Calculated properties

## rhombohedral K2Sr3O4 (space group R-3m, #166)
HSE06 results
computed smallest direct gap: 2.91 eV

## PbSiO3 (space group C2/c)
HSE06 results
computed smallest direct gap: 4.42 eV
computed band gap with SOC: 4.04 eV

## trigonal CdAl2S4 (space group P-3m1, #164)
HSE06 results
computed smallest direct gap: 2.47 eV
computed band gap with SOC: 2.45 eV
observed: CdAl2S4 (I-4): band gap = 3.82 eV (single crystal, 295 K, transmittance and reflectance), band gap = 3.94 eV (single crystal, 85 K, transmittance and reflectance)

## Sn(SO4)2 (space group P21/c)
HSE06 results
computed smallest direct gap: 4.65 eV
mass per unit volume: 3.42 g/cm3
formation energy with respect to competing phases: 7 meV/atom

## Cd4(NO3)F7 (space group C2/m)
HSE06+D3 results
computed smallest direct gap: 3.37 eV
computed band gap with SOC: 3.06 eV
mass per unit volume: 5.58 g/cm3
formation energy with respect to competing phases: 37 meV/atom

## triclinic K8HC13O(OH)7 (space group P-1, #2)
HSE06 results
computed smallest direct gap: 0.62 eV

## monoclinic Cu13O7 (space group C2/m, #12)
r²SCAN+U+rVV10 results
computed smallest direct gap: 0.72 eV

## monoclinic K2Mo3O10 (space group C2/c, #15)
HSE06 results
computed smallest direct gap: 4.85 eV

## orthorhombic SrEr2Se4 (space group Pnma, #62)
HSE06 results
remark: 4f levels left out
computed smallest direct gap: 2.16 eV
computed band gap with SOC: 2.08 eV

## tetragonal CuZn2GaTe4 (space group I-4, #82)
HSE06 results
computed smallest direct gap: 1.48 eV

## monoclinic NiAsP (space group Cc, #9)
HSE06 results
computed smallest direct gap: 1.50 eV
computed band gap with SOC: 1.18 eV

## BaZn(PO4)F (space group Pna21)
HSE06 results
computed smallest direct gap: 6.10 eV

## tetragonal La15AgO24 (space group I4/m, #87)
HSE06 results
computed smallest direct gap: 2.57 eV
computed band gap with SOC: 2.55 eV

## (C16H17ONTe)(C16H17O2N) (space group P1)
r²SCAN+D4 results
computed smallest direct gap: 1.91 eV

## tetragonal LaBiO3 (space group P4/nmm, #129)
r²SCAN+U results
computed smallest direct gap: 0.61 eV

## monoclinic PbSm2ZrO7 (space group P2/c, #13)
HSE06 results
remark: 4f levels left out
computed smallest direct gap: 3.45 eV

## In3SbSe3 (space group P3m1)
HSE06 results
computed smallest direct gap: 0.66 eV
computed band gap with SOC: 0.39 eV

## hexagonal CaTe (space group P63/mmc, #194)
HSE06 results
computed smallest direct gap: 2.88 eV
computed band gap with SOC: 2.16 eV
observed: CaTe (Fm-3m): optical gap = 4.1 eV

## Mg2Sc2Sn2O9 (space group P3c1)
HSE06 results
computed smallest direct gap: 5.22 eV
mass per unit volume: 5.09 g/cm3
formation energy with respect to competing phases: 29 meV/atom

## cubic GaAl3O6 (space group Ia-3, #206)
HSE06 results
computed smallest direct gap: 6.36 eV
observed: GaAl3O6 (alloy, R-3c): band gap = 7.88 eV (film, XPS energy-loss onset)

## tetragonal Sn2GeO4 (space group P42/mbc, #135)
HSE06 results
computed smallest direct gap: 2.26 eV
computed band gap with SOC: 2.24 eV

## cubic MgTaRuIr (space group F-43m, #216)
r2SCAN results
computed smallest direct gap: 0.08 eV
computed band gap with SOC: 0.10 eV

## tetragonal LiMgBN2 (space group I-4m2, #119)
HSE06 results
computed smallest direct gap: 4.72 eV

## Zr3N4 (space group Pnma)
HSE06 results
computed smallest direct gap: 1.98 eV
observed: Zr3N4 (cubic Th3P4 type, I-43d): band gap = 1.6 eV (direct; spectroscopy combined with theory, soft X-ray spectroscopy)